Calculated properties

Formula; Space group; System; Functional; Remark; Result; measured
InSeCl; Pmmn; -; r²SCAN50; -; "onset of strong absorption (10 per μm) 5.469 eV; reflectance at 589 nm 13.49 %; refractive index at 589 nm 2.161; extinction coefficient at 589 nm 0.000; refractive index at 193 nm 3.208; extinction coefficient at 193 nm 0.978"; -
tetragonal Fe-Pt-Ni compound Fe₅Pt₄Ni₄; I4/m, #87; at 8 GPa; GGA-PBEsol; -; change in volume -3.417 %; -
cubic mercury sulfide (HgS); Pm3̄m, #221; on the lattice of PbS; r2SCAN meta-GGA; -; "mean distance to the nearest neighbour 3.150 Å; mean distance from the Hg site to its 8 nearest neighbours 3.150 Å"; -
trigonal Mg₄BC; P3̄m1, #164; P-3m1 order with 0% unlike pairs; r2SCAN meta-GGA; -; formation energy 0.26 eV per atom; -
titanium chloride (TiCl₃); -; two-dimensional crystal, +1% uniaxial strain along a shortest lattice vector; WC; -; work function 5.07 eV; -
rhombohedral chromium nickel fluoride (CrNiF₆); R3̄, #148; -3% biaxial strain in the (0001) plane; LDA+U; -; magnetic moment 0.00 μB per atom; -
cubic La-Mn compound LaMn₂; Fd3̄m, #227; on the lattice of LaAl2; GGA-PBEsol; -; "density of states within about 0.2 eV of the Fermi level 1.640 states/eV per atom; spin polarisation near the Fermi level -77.76 %; shear modulus (Hill average) 11.97 GPa; Young's modulus (Hill average) 31.32 GPa; elastic constant C11 42.62 GPa; elastic constant C12 19.69 GPa"; -
RuCo5; P-62m; -; r²SCAN+rVV10; -; "density of states within about 0.2 eV of the Fermi level 0.927 states/eV per atom; spin polarisation near the Fermi level -45.48 %; largest spin moment on one atom 1.931 μB"; -
COSe; R3m; +1.5% biaxial strain in the (10-10) plane; DFT-LDA; -; electron effective mass 1.16 electron masses; -
YGaO3; Imma; -; r2SCAN meta-GGA; -; "shear modulus (Hill average) 73.04 GPa; Young's modulus (Hill average) 194.3 GPa; Poisson's ratio (Hill average) 0.330; longitudinal speed of sound in a polycrystal 6.816 km/s; transverse speed of sound in a polycrystal 3.434 km/s"; -
triclinic C₆H₁₁NO₂; P1̄, #2; +1.5% uniaxial strain along [010], other dimensions held; rVV10; doubtful: a label or description may not fit the structure that was computed; "hole mass (harmonic mean over directions) 8.239 m_e; uniaxial stress, positive in tension 0.354 GPa"; -
trigonal Ga₇AlTe₂Se₆; P3m1, #156; +1% uniaxial strain along [1-100]; rev-vdW-DF2; -; theoretical smallest direct gap 0.434 eV; -
orthorhombic Nb-Cr compound Nb₅Cr; Cmmm, #65; +1% biaxial strain in the (001) plane; SevenNet-l3i5 (machine-learned potential); -; "energy relative to the unstrained cell 1.703 meV/atom; mean in-plane stress, positive in tension 1.571 GPa"; -
Zn2TaN3; C2/m; -; r2SCAN meta-GGA; -; mean distance from the Zn site to its 6 nearest neighbours 2.233 Å; -
rock-salt YN; Fm-3m; +1% uniaxial strain along [001]; r2SCAN meta-GGA; -; volume 14.8 Å³ per atom; unstrained YN (Fm-3m): volume = 14.50 Å³/atom (diffraction)
Co5Pd2Ni5; C2/m; -3% biaxial strain in the (010) plane; EAM (force field); -; volume 11.5 Å³ per atom; -
orthorhombic In₄NAs₃; Pmm2, #25; on the lattice of In4NP3; r2SCAN meta-GGA; -; theoretical band gap 0.00 eV; -
NiRuF6; P312; -; r²SCAN-L; doubtful: it includes the strain energy of another functional's geometry; formation energy -1.92 eV per atom; -
Cu2CdGeSe3Te; Cm; -; HSE06 hybrid DFT; -; theoretical band gap 0.77 eV; -
orthorhombic PbZn₄S₃Se₂; Imm2, #44; -; GGA-PBEsol; -; formation energy -0.62 eV per atom; -
hexagonal Ti-Cu-Al compound Ti₂CuAl₃; P6₃/mmc, #194; +3.6% shear strain between [11-20] and [0001]; GGA-PBEsol; -; "mean distance to the nearest neighbour 2.565 Å; shortest distance from Ti to its first shell of neighbours 2.797 Å; longest distance from Ti to its first shell of neighbours 3.215 Å"; -
Ag3RhCo6; P3m1; on the lattice of Ir3RhCo6; HSEsol; -; "density of states within about 0.2 eV of the Fermi level 0.318 states/eV per atom; spin polarisation near the Fermi level -24.47 %; largest spin moment on one atom 2.193 μB"; -
In3Al2N4Sb; R3m; at 4.5 GPa; r2SCAN meta-GGA; -; change in volume -3.740 %; -
trigonal Sr-In-Cd compound Sr₂In₆Cd; P3̄m1, #164; -; MACE-MPA-0 (machine-learned potential); -; volume 28.8 Å³ per atom; -
monoclinic Li₂CuSbS₄; Pc, #7; -; r2SCAN meta-GGA; -; "lattice constant a 6.374 Å; lattice constant b 6.694 Å; lattice constant c 10.10 Å; density 3.240 g/cm³; mean distance to the nearest neighbour 2.335 Å; β of the conventional cell 128.9 °"; -
monoclinic silver aluminum gallium selenide (Ag₄AlGa₃Se₈); C2, #5; -; r2SCAN meta-GGA; -; volume 24.8 Å³ per atom; -
tetragonal lithium oxide (Li₂O); P4₂/mnm, #136; -; rigid-ion Morse (force field); -; volume 10.0 Å³ per atom; Li2O (Fm-3m): volume = 8.18 Å³/atom (diffraction)
Hf3Pt2PdAl3; P-62m; -; DFT-LDA; -; density of states within about 0.2 eV of the Fermi level 0.297 states/eV per atom; -
C5H5FIN; P21/m; at 1.5 GPa; HSE06+D3; doubtful; hole mass (harmonic mean over directions) 1.710 m_e; -
trigonal ZrTaCSn; P3m1, #156; P3m1 order with 17% unlike pairs; BLYP; doubtful: it includes the strain energy of another functional's geometry; formation energy -0.50 eV per atom; -
InTe; Fm-3m; -; r²SCAN+rVV10; -; theoretical band gap 0.00 eV; InTe (tetragonal TlSe-type, I4/mcm): band gap = 0.4 eV (77 K, scanning tunnelling spectroscopy)
COS; R3m; at 2 GPa; HSE06+D3; -; theoretical band gap 5.77 eV; -